DFT results

Task: estimate the r²SCAN result for Zr2Ag3 (P4/nmm) (-1% biaxial strain in the (100) plane) (remark: without LO-TO splitting).
Answer: highest-frequency Γ mode without LO–TO splitting 219 cm-1

Task: estimate the r²SCAN result for L12 Mn3Ge (Pm-3m).
Answer: max. atomic spin moment m_s 3.244 Bohr magnetons
In experiments on it, the ordered moment is 0.87 μB (powder, for Mn, saturation magnetisation per Mn).

Task: estimate the r²SCAN result for ZrPt2S2Te4 (#156) (at 0.5 GPa).
Answer: DOS within ~0.2 eV of E_F 0.387 states/eV per atom

Task: estimate the vdW-DF2 result for CrIrS (#63) (remark: without LO-TO splitting).
Answer: highest-frequency Γ mode without LO–TO splitting 328 cm-1

Task: estimate the PBEsol result for NbPdCu4 (#216).
Answer: room-temperature resistivity 46 μΩ cm

Task: estimate the r²SCAN result for Co5Pt (#65) (remark: without LO-TO splitting).
Answer: highest-frequency Γ mode without LO–TO splitting 260 cm-1

Task: estimate the PBEsol result for ZnGa2STe2Se (#1) (remark: doubtful).
Answer: low-frequency dielectric constant 12

Task: estimate the r²SCAN result for ZrTa2N (#129).
Answer: average volume per atom 15 Å^3/atom

Task: estimate the SOGGA result for MoAlSi (#43) (with the lattice vectors of TaAlSi).
Answer: computed energy band gap 0.0 eV

Q: What does PBEsol give for Ag3As (Pmmn)?
A: The DOS within ~0.2 eV of E_F is 0.254 states/eV per atom, the shear modulus (VRH average) is 23.17 GPa, the E_Hill is 64.92 GPa, the Hill-averaged Poisson ratio is 0.401, the polycrystalline longitudinal sound velocity is 3.804 km s⁻¹ and the transverse acoustic velocity v_T in polycrystalline form is 1.547 km s⁻¹.

Q: What does PET-OMat-S (machine-learned potential) give for ordered Al0.25In0.75Te (#97)?
A: The average volume per atom is 32 Å^3/atom.

Q: What does AM05 give for Al3BN2P2 (#156)?
A: The computed energy band gap is 0.0 eV.

Q: What does PBEsol give for Ta2BeCo3 (#166)?
A: The DOS within ~0.2 eV of E_F is 0.942 states/eV per atom, the shear modulus (VRH average) is 114.0 GPa, the E_Hill is 296.9 GPa, the c11 is 441.9 GPa, the c12 is 165.4 GPa and the c13 is 152.5 GPa.

Q: What does HSE06 give for Lu2Pd2PBiO2 (#99)?
A: The average volume per atom is 18 Å^3/atom.

Task: estimate the r2SCAN+rVV10 result for Ca2Ga2Al2Se3S5 (#1).
Answer: harmonic average of the effective mass of holes over crystal directions 1.207 mₑ and alloy formation enthalpy from the Cmcm parent compounds CaGaAlS4 and CaGaAlSe4 -0.258 meV per atom

Task: estimate the PET-MAD-S 1.6 (machine-learned potential) result for BaZr2As2 (I4/mmm).
Answer: wavenumber of the lowest-lying optical phonon at the Brillouin zone centre (negative if imaginary) 62.16 cm-1